Computed values

GeNiPd(100) surface (Pmn2₁), t_film = 7.8 Å / GGA-PBEsol / work function Φ: 4.86 eV
AlAs₂Ga₂P (I4̄m2) / GGA-PBEsol (remark: without LO-TO splitting) / highest phonon wavenumber at q = 0 (without LO–TO splitting): 387 1/cm
ordered Sc₀.₇₅Al₀.₂₅N (R3̄m), neutral Al monovacancy, simulation box of 32 atoms / GGA-PBEsol (remark: doubtful: the moment doesn't fit the electron count, so bands are partly filled on this k-mesh) / calculated max. energy gap near EF: 0.420 eV / calculated HOMO-LUMO energy gap ΔEHL: 0.000 eV
Cd₈SSeTe₆ (Pmm2), neutral Cd monovacancy (next to 1 Se and 3 Te), simulation box of 32 atoms / GGA-PBE / calculated max. energy gap near EF: 0.629 eV / calculated HOMO-LUMO energy gap ΔEHL: 0.000 eV
LuNi₂B₂C (lutetium nickel borocarbide) (I4/mmm), (100) surface plane, t_film = 3.4 Å / r²SCAN / D(E) averaged from about 0.2 eV below to about 0.2 eV above EF: 0.488 states/eV per atom
ordered NiGe₀.₅Si₀.₅(010) surface (Pmc2₁), t_film = 5.6 Å / DFT-LDA / D(E) averaged from about 0.2 eV below to about 0.2 eV above EF: 0.601 states/eV per atom
TiMg (Pm-3m), (110) surface, 9.4 Å film / PET-OMat-S (machine-learned potential) / specific surface energy: 0.94 J/m²
HfZrTi6O16 (Pmmm) / TPSS / average volume per atom: 11.2 A^3/atom
HfO₄Sn(100) surface (Cmmm), t_film = 10.3 Å / GGA-PBE / specific surface energy: 0.97 J/m²
NbPS(001) surface (Immm), t_film = 12.0 Å / r²SCAN / work function Φ: 5.29 eV
ordered EuSe₀.₂₅S₀.₇₅ (Pm3̄m) / MACE-MPA-0 (machine-learned potential) / speed of sound (shear waves, polycrystal): 2.351 km s⁻¹ / Debye temperature from elastic constants: 261.1 K
ordered Ga₀.₂₅Al₀.₇₅N (P4̄3m), C-for-N substitution, with 12.5% carbon / GGA-PBEsol / total spin moment ms of the cell: 0.991 μ_B / max. atomic spin moment ms: 0.297 μ_B
InGaZnO₄ (IGZO) (R3m), Pb-for-Ga substitution, 1 out of 4 / GGA-PBEsol (remark: doubtful) / total spin moment ms of the cell: 0.113 μ_B / max. atomic spin moment ms: 0.025 μ_B
WMoN2 (Pmm2), neutral N vacancy (next to 2 Mo and 4 W), 32-atom cell, from the pure elements / DFT-LDA / E_form: 0.76 eV
CHfZr (Pmn2₁), W-for-Hf substitution, 1 out of 8 / r²SCAN / substitution energy E_sub: 0.89 eV
FeB-type titanium monosilicide(100) surface, t_film = 13.1 Å / r2SCAN+rVV10 / calculated bandgap: 0.00 eV [experimental value: bulk TiSi (Pnma): band gap = 0 eV (metallic, no gap)]
VS₂ (vanadium disulfide) (P6₃/mmc), neutral F interstitial defect, sulfur-rich, 24 atoms/cell / PBE+D3(BJ) / E_form: -1.25 eV
AgCl₆Cs₂Y (I4/mmm), Se-for-Cl substitution, 1 out of 18 / GGA-PBEsol / unit-cell parameter a: 7.450 Å / lattice constant c: 10.71 Å / mean distance between the dopant and its 2 nearest neighbours: 2.639 Å / relative change in mean atomic volume: 0.800 %
ordered Si₀.₅Ge₀.₅ (Cm), Bi-for-Ge substitution (site 2 of 7), 1 out of 21 / PW91 / calculated HOMO-LUMO energy gap ΔEHL: 0.000 eV
Sb₂SeTe₂, P-for-Te substitution (3-fold site) in a sheet, 1 out of 14 / GGA-PBEsol / substitution energy E_sub: 1.00 eV
rhombohedral antimony selenide, 2D slab, 2L / HSE06+D3(BJ) (remark: doubtful: the step to a band edge, which was taken from another method's bands, may not hold here) / ionization potential: 5.36 eV [experimental value: Sb2Se3 (orthorhombic, Pbnm setting, Pnma): ionisation energy = 5.13 eV ((100) face, XPS valence band edge and secondary electron cut-off)]
SrSi2-type barium disilicide / PBE+D3 (remark: doubtful: it includes the strain energy of another functional's geometry) / formation energy per atom: -0.36 eV atom⁻¹ [experimental value: BaSi2 (Pnma): formation enthalpy = -36.6 kcal/mol (298 K)]
CsNbF₆ (cesium hexafluoroniobate) (R3̄), (112̄0) surface plane, t_film = 12.0 Å / HSE06@PBE / calculated direct gap Eg,dir: 8.108 eV
M'-yttrium tantalate(010) surface (P2/c), t_film = 11.1 Å / DFT-LDA / CBM depth below vacuum: 3.67 eV
cubic boron nitride(110) surface, t_film = 5.1 Å / GGA-PBE / calculated direct gap Eg,dir: 3.307 eV [experimental value: BN (hexagonal (layered), P63/mmc): smallest direct gap = 6.42 eV (film, 300 K, photocurrent excitation spectroscopy)]
ordered In₀.₅Ga₀.₅S (R3m), 2D slab, 4L / PBE+D3(BJ) / nearest-neighbor distance averaged over all atoms: 2.446 Å / vertical distance between the top and bottom atoms: 28.57 Å / average spacing between adjacent layers: 7.875 Å
As₂Ga₄PSb (R3m), Te-for-Sb substitution, 1 out of 4 / r2SCAN+D3(BJ) (remark: doubtful: it includes the strain energy of another functional's geometry) / substitution energy E_sub: 0.28 eV
S₂TlY(112̄0) surface (R3̄m), t_film = 7.9 Å / HSE06@PBE / calculated direct gap Eg,dir: 2.904 eV
AlAs₃GaIn (P1), neutral In-on-Ga antisite (site 2 of 2), 24-atom cell, μi = μi(pure element) / PBE+D3 (remark: doubtful: it includes the strain energy of another functional's geometry) / E_form: 0.25 eV
Ti, (001) film, about 12 Å thick / GGA-PBE / work function Φ: 4.04 eV
ordered Ge₀.₅Si₀.₅O₂ (Cmmm), neutral Ge-on-Si antisite, in-plane biaxial strain of -1.5%, (001)-oriented ({001} in the tetragonal setting), supercell size 24 atoms / GGA-PBEsol / average outward displacement of the defect's nearest neighbors: 0.066 Å / maximum displacement of a host atom from its unrelaxed position: 0.079 Å
GeNiSiTi (Pmn2₁) / GGA-PBEsol / average volume per atom: 13.4 A^3/atom